Computed values

compound  space group  system  method  remark  result  experiment
Pb$_{2}$CdS$_{2}$Se(10$\bar{1}$0) surface  P$\bar{3}$m1, no. 164  d$_{slab}$ = 7.1 Å  PW91  doubtful: it includes the strain energy of another functional's geometry  surface energy 0.33 J/m²  -
InAl$_{5}$N$_{6}$  P3m1, no. 156  substitutional Zn impurity at the Al site (site 1 of 5), site fraction 1/20  MACE-MPA-0 (machine-learned potential)  -  substitution energy 3.54 eV  -
zinc-blende MgSe(110) surface  F$\bar{4}$3m, no. 216  d$_{slab}$ = 12.6 Å  PBEsol+D3  doubtful: it includes the strain energy of another functional's geometry  surface energy 0.70 J/m²  -
SrRuO3  Pnma  (001) surface, 5.5 Å film  PBE  -  surface energy 0.96 J/m²  -
SiC  C2/m, no. 12  -  r2SCAN+D3(BJ)  -  volume 10.7 Å³ per atom  SiC (R3m): volume 10.36 Å³/atom (diffraction)
Y$_{3}$HoN$_{4}$  Pm$\bar{3}$m, no. 221  -  PBEsol  -  net magnetic moment 0.50 μB per atom  -
BN  P$\bar{6}$m2, no. 187  neutral B monovacancy (site 1 of 2), simulation box of 48 atoms  rev-vdW-DF2  -  mean outward shift of the defect site's first shell of neighbours 0.071 Å; largest shift of a host atom 0.071 Å  -
SnGe$_{4}$STe$_{4}$(11$\bar{2}$0) surface  R3m, no. 160  d$_{slab}$ = 4.2 Å  PBE  -  ionization potential 4.71 eV  -
LaY3Al4O12  Im-3m  -  LDA  doubtful: it includes the strain energy of another functional's geometry  formation energy -3.59 eV per atom  -
Si3H  P-3m1  -  r²SCAN  -  calculated band gap 1.08 eV  -
ThCoSn  P$\bar{6}$2m, no. 189  -  PBEsol  -  volume 20.4 Å³ per atom  -
Al$_{2}$GaNP$_{2}$(11$\bar{2}$0) surface  P3m1, no. 156  d$_{slab}$ = 5.5 Å  PBE+D4  doubtful: it includes the strain energy of another functional's geometry  surface energy 1.02 J/m²  -
NiPdAl$_{4}$O$_{8}$  F$\bar{4}$3m, no. 216  -  PBEsol  -  spin polarisation near the Fermi level -19.42 %  -
Cd$_{4}$SSe$_{2}$Te  P3m1, no. 156  neutral Cd monovacancy (next to 3 S and 1 Se), simulation box of 32 atoms  r²SCAN  doubtful  net spin moment of the cell 0.334 μB; largest spin moment on one atom 0.138 μB  -
NbSSe  -  substitutional Bi impurity at the Nb site in a sheet, with 14.3% bismuth  PBE  -  density of states within about 0.4 eV of the Fermi level 0.472 states/eV per atom  -
SrBa$_{2}$F$_{6}$  P$\bar{3}$m1, no. 164  -  PBEsol  -  lattice constant a 4.257 Å; lattice constant c 10.41 Å; density 4.841 g/cm³; mean distance to the nearest neighbour 2.560 Å; mean distance from Ba to its 8 nearest neighbours 2.638 Å  -
BiSbN2F2  C2/c  -  HSE06@PBE  -  calculated widest gap near the Fermi level 2.738 eV; calculated gap between filled and empty levels 2.738 eV  -
CaNiZnP$_{2}$  I$\bar{4}$m2, no. 119  -  PET-OMat-S (machine-learned potential)  without LO-TO splitting  highest zone-center phonon frequency 299 cm⁻¹  -
Ru$_{2}$PAs(010) surface  Pmc2$_{1}$, no. 26  d$_{slab}$ = 12.9 Å  PBE  -  work function 4.16 eV  -
Li$_{2}$SnN$_{2}$  P$\bar{3}$m1, no. 164  -  PBE  -  volume 10.3 Å³ per atom  -
Sb$_{2}$SeTe$_{2}$  -  neutral Te-on-Se antisite in a sheet, simulation box of 35 atoms  r²SCAN  doubtful  ionization potential 5.46 eV  -
CaFCl  P6$_{3}$/mmc, no. 194  substitutional La impurity at the Ca site, site fraction 1/8  PET-OMat-S (machine-learned potential)  -  substitution energy 0.86 eV  -
zincospiroffite (Zn$_{2}$Te$_{3}$O$_{8}$)  -  (001) facet, d$_{slab}$ = 17.3 Å  PBEsol  -  mean distance to the nearest neighbour 1.922 Å; distance between the film's outermost nuclei 16.58 Å; shortest distance between two atoms 1.857 Å  -
PdSe$_{2}$(111) surface  Pa$\bar{3}$, no. 205  d$_{slab}$ = 3.7 Å  PBE  -  work function 5.07 eV  PdSe2 (puckered pentagonal layered, Pbca): work function 4.88 eV (film, 20 layers, Kelvin probe force microscopy)
In$_{2}$GaP$_{2}$As(010) surface  Imm2, no. 44  d$_{slab}$ = 18.3 Å  HSE06@PBE  -  electron affinity 3.73 eV  -
BaSrHfSnO$_{6}$  I$\bar{4}$, no. 82  -  PBEsol  -  volume 13.8 Å³ per atom  -
WMo$_{2}$(10$\bar{1}$0) surface  P$\bar{3}$m1, no. 164  d$_{slab}$ = 7.7 Å  PET-MAD-S 1.6 (machine-learned potential)  -  surface energy 3.36 J/m²  -
Sr$_{3}$CaAl$_{6}$O$_{13}$  R3m, no. 160  -  PBEsol  -  formation energy -3.05 eV per atom  -
MoPb$_{2}$(0001) surface  P6$_{2}$22, no. 180  d$_{slab}$ = 5.0 Å  PW91  -  work function 3.60 eV  -
PbSe  -  sheet  PBE  doubtful  ionization potential 6.40 eV  -
Bi$_{4}$Sb$_{2}$S$_{9}$  -  two-dimensional (2D) nanosheet  r²SCAN  -  electron affinity 5.13 eV  -
beta-Si$_{3}$N$_{4}$(0001) surface  P6$_{3}$/m, no. 176  d$_{slab}$ = 4.4 Å  SCAN  -  electron affinity 4.62 eV  Si3N4 (amorphous): electron affinity 2.1 eV